Simulation summary

compound	space group	case	theory	remark	result	experiment
BaBi₂O₄	C2/m, monoclinic	-	r²SCAN+D3(BJ)	-	shortest Bi–X distance (X in the first shell) 2.019 angstrom; d_max from Bi to its first coordination shell 2.314 angstrom	-
SnCdSe₂	P4̄m2, tetragonal	-	rVV10+SOC	-	E_form -0.36 eV/atom	-
ZrPdGe	P6̄2m, hexagonal	-	MACE-MPA-0 (machine-learned potential)	-	elastic stiffness constant C44 103.0 GPa; polycrystalline Poisson's ratio ν (Hill average) 0.290; longitudinal sound speed in the polycrystalline material 5.205 km/s; polycrystalline shear wave velocity 2.830 km/s; Debye temperature derived from elastic moduli 362.8 K	-
β-tungsten diphosphide	-	-	DFT-PBEsol	-	mean atomic volume 14.5 A^3/atom	volume 14.64 Å³/atom (diffraction)
VZnAl₂	I4̄m2, tetragonal	-	DFT-r2SCAN	without LO-TO splitting	highest phonon wavenumber at q = 0 (without LO–TO splitting) 375 cm⁻¹	-
Ni₅PdCu₂	I4/mmm, tetragonal	-	PBEsol+SOC	-	magnetic moment 0.35 Bohr magnetons per atom	-
TiHgSe2	R3m	-	PET-MAD-S 1.6 (machine-learned potential)	-	mean atomic volume 24.8 A^3/atom	-
barium hexafluoroiridate(IV)	R3̄m, rhombohedral	biaxially strained by -1.5% in the (112̄0) plane	AM05+SOC	-	largest atomic spin magnetic moment 0.274 μ_B; maximum absolute local orbital moment 0.439 μ_B	-